Simulation summary

formula  space group  theory  remark  result  expt.
tetragonal F1 Li1 N8 Si4 Sr4  P4nc, #104  r2SCAN meta-GGA  -  magnitude of e²qQ/h at the Sr site 64.5 MHz; highest Sr NQR frequency 10.5 MHz; electric field gradient V_zz at Si 1.23 ×10²¹ V/m²; electric field gradient asymmetry η at the silicon nucleus 0.91; electric field gradient V_zz at F -1.56 ×10²¹ V/m²; electric field gradient asymmetry η at the fluorine nucleus 0.00  -
monoclinic Ta1 W5  C2/m, #12  r2SCAN meta-GGA  metallic, and in good metals electrons carry most of the heat  ratio of bulk to shear moduli (K/G) 2.10; speed of longitudinal sound waves 5.11 km s⁻¹; transverse wave speed c_T 2.76 km s⁻¹; average speed of sound 3.08 km s⁻¹; Debye temp. 362 K; minimum lattice contribution to the thermal conductivity 0.92 W m-1 K-1  -
monoclinic Ca1 Ge2 O10 Sr1 Ti2  P21, #4  r2SCAN meta-GGA  -  m_e* (2° from [001]) 0.93 m_0; m_e*[010] 2.1 m_0; electron mass in a direction 2° away from the perpendicular to the b–c plane 2.8 m_0  -
triclinic C34H30N4S2  P-1, #2  r2SCAN+rVV10  -  cell volume per atom 9.5 A^3/atom  volume = 10.35 Å³/atom (293 K, diffraction)